La4Ge2Br3Cl in Cm was studied in rVV10, where its formation energy equals -1.71 eV/atom.
ordered Al1.5Ga0.5O3 in Pc (uniaxial strain ε = -2% along [010]) was studied in HISS, where its computed bandgap energy equals 7.62 eV. When Al1.5Ga0.5O3 (alloy, R-3c) is measured, the band gap is 7.88 eV (film, XPS energy-loss onset).
Al2GaInN4 in P-42m was studied in MN15, where its computed smallest direct gap equals 4.822 eV.
Within AK13, ScCaLiF6 in P-6 (remark: doubtful) is found to have an electron effective mass m* of 6.25 m0.
NbZrTa2Ge2 in I4mm was studied in WC, where its D(E) averaged from about 0.2 eV below to about 0.2 eV above E_F equals 0.379 states/eV per atom.
K4Cu4SeS3 in Imm2 (+2.4% biaxial strain in the (010) plane, other dimensions held) was studied in PET-OMAD-S+D3(BJ) (machine-learned potential), where its minimum optical phonon frequency ω_min at the Γ point (imaginary modes negative) equals 64.06 cm^-1.
Within DFT (r2SCAN), bismuth telluride in R-3c is found to have an atomic volume of 38.5 Å³ per atom. Experimentally, Bi2Te3 (R-3m) has a volume of 33.95 Å³/atom (diffraction).
Within DFT-LDA, BiPbAu in F-43m is found to have a computed bandgap energy of 0.00 eV.
In2Hf2O7 in C2/m (on the lattice of Sc2Hf2O7) was studied in TM, where its computed bandgap energy equals 2.85 eV.
ordered Al0.5Ga1.5Te3 in P1 was studied in DFT (PBEsol), where its bulk modulus B_0 equals 27 GPa.
BiNaSeTe in R3m was studied in hybrid DFT (HSE06), where its computed bandgap energy equals 1.73 eV.
Cd2Mg4TeSe5 in P1 (uniaxial strain ∥ [001]: +2%, transverse dimensions constant) was studied in DFT (PBEsol), where its minimum optical phonon frequency ω_min at the Γ point (imaginary modes negative) equals 41.21 cm^-1, its mean clamped-ion dielectric constant equals 5.722 and its directionally averaged long-wavelength refractive index equals 2.392.